Calculated properties

We ran PBEsol on dolomite-type BaB2TiO6 and found that its lattice constant a is 5.036 Å, its lattice constant c is 16.34 Å, its density is 4.203 g/cm³ and its mean distance to the nearest neighbour is 1.572 Å. When it is measured, a = 5.021, c = 16.384 Å (diffraction).
We ran PBE+D3(BJ) on NbMoS4 (P-6m2) and found that its lattice constant a is 3.224 Å, its lattice constant c is 11.95 Å, its density is 4.895 g/cm³ and its mean distance to the nearest neighbour is 2.431 Å.
We ran PBEsol on Au3CuNi2Sn2 (Amm2) (-1.2% uniaxial strain parallel to [100]) and found that its lattice constant a is 4.044 Å, its lattice constant b is 5.680 Å, its lattice constant c is 11.34 Å, its density is 12.87 g/cm³, its mean distance to the nearest neighbour is 2.587 Å and its shortest distance from Sn to its first shell of neighbours is 2.591 Å.
We ran r2SCAN+rVV10 on PdN6H12O4 (C2/m) and found that its lattice constant a is 10.30 Å, its lattice constant b is 6.987 Å, its lattice constant c is 5.943 Å, its density is 2.247 g/cm³, its mean distance to the nearest neighbour is 1.119 Å and its β of the conventional cell is 112.8 °.
When Hf2WMoN4 (C2/m) (+1.2% uniaxial strain along [010]) is calculated with r2SCAN, the lattice constant a is 12.64 Å, the lattice constant b is 2.977 Å, the lattice constant c is 5.079 Å, the density is 13.14 g/cm³, the mean distance to the nearest neighbour is 2.220 Å and the shortest distance from N to its first shell of neighbours is 2.208 Å.
When Fe2Co6NiSi3 (I4/mmm) is calculated with PBEsol, the lattice constant a is 3.921 Å, the lattice constant c is 16.45 Å, the density is 7.985 g/cm³, the mean distance to the nearest neighbour is 2.377 Å, the shortest distance from Co to its first shell of neighbours is 2.361 Å and the longest distance from Co to its first shell of neighbours is 2.773 Å.
When ZrTaC2 (P4/mmm) is calculated with PBE, the lattice constant a is 3.245 Å, the lattice constant c is 4.563 Å, the density is 10.24 g/cm³, the mean distance to the nearest neighbour is 2.281 Å, the shortest distance from Ta to its first shell of neighbours is 2.281 Å and the longest distance from Ta to its first shell of neighbours is 2.294 Å.
When Na2LiSbO4 (P-6m2) (+1% (0001) biaxial strain) is calculated with PBEsol, the lattice constant a is 3.638 Å, the lattice constant c is 9.151 Å, the density is 3.779 g/cm³, the mean distance to the nearest neighbour is 2.076 Å, the shortest distance from Sb to its first shell of neighbours is 1.872 Å and the longest distance from Sb to its first shell of neighbours is 2.100 Å.
We ran PBEsol on an atomically thin sheet of TaMoSe4 and found that its lattice constant a is 3.349 Å, its lattice constant b is 5.811 Å, its mean distance to the nearest neighbour is 2.541 Å and its height between the outermost atoms is 3.336 Å.
We ran rev-vdW-DF2 on WMoSe3Te (P3m1) and found that its lattice constant a is 3.359 Å, its lattice constant c is 26.64 Å, its density is 8.220 g/cm³, its mean distance to the nearest neighbour is 2.579 Å, its shortest distance from W to its first shell of neighbours is 2.550 Å and its longest distance from W to its first shell of neighbours is 2.718 Å.
We ran PBEsol on CuFeV2O7 (C2) (+1.6% (010) biaxial strain) and found that its lattice constant a is 6.458 Å, its lattice constant b is 8.159 Å, its lattice constant c is 5.100 Å, its density is 4.252 g/cm³, its mean distance to the nearest neighbour is 1.768 Å and its shortest distance from Fe to its first shell of neighbours is 1.943 Å.
When an atomically thin sheet of ScSbSeTe2 is calculated with r2SCAN, the lattice constant a is 4.148 Å, the mean distance to the nearest neighbour is 2.862 Å, the height between the outermost atoms is 6.951 Å, the shortest distance from Sb to its first shell of neighbours is 2.795 Å and the longest distance from Sb to its first shell of neighbours is 2.795 Å.
When cubic SrTiO3 (Pm-3m) (at 1.5 GPa) is calculated with PBEsol, the lattice constant a is 3.886 Å, the density is 5.194 g/cm³, the mean distance to the nearest neighbour is 2.104 Å, the shortest distance from Ti to its first shell of neighbours is 1.943 Å, the longest distance from Ti to its first shell of neighbours is 1.943 Å and the change in volume is -0.789 %. As measured, SrTiO3 (Pm-3m) at ambient pressure has a density of 5.13 g/cm³ (specific gravity). As measured, SrTiO3 (cubic perovskite, Pm-3m) at ambient pressure has a = 3.9 Å (ceramic, 298 K, powder XRD).
We ran PBE+U on Sr2Ca2Fe9O17 (C2) and found that its lattice constant a is 10.68 Å, its lattice constant b is 6.141 Å, its lattice constant c is 11.65 Å and its β of the conventional cell is 98.60 °.
When Sr3Ru2SnO9 (P4/mmm) (+2% (110) biaxial strain) is calculated with PBE, the lattice constant a is 4.030 Å, the lattice constant c is 12.32 Å, the density is 6.043 g/cm³, the mean distance to the nearest neighbour is 2.169 Å, the shortest distance from Ru to its first shell of neighbours is 1.990 Å and the longest distance from Ru to its first shell of neighbours is 2.027 Å.
When K3ClI2 (P-3m1) (+2.4% biaxial strain in the (11-20) plane) is calculated with r2SCAN, the lattice constant a is 4.882 Å, the lattice constant c is 12.14 Å, the density is 2.754 g/cm³, the mean distance to the nearest neighbour is 3.379 Å, the shortest distance from K to its first shell of neighbours is 3.239 Å and the longest distance from K to its first shell of neighbours is 3.571 Å.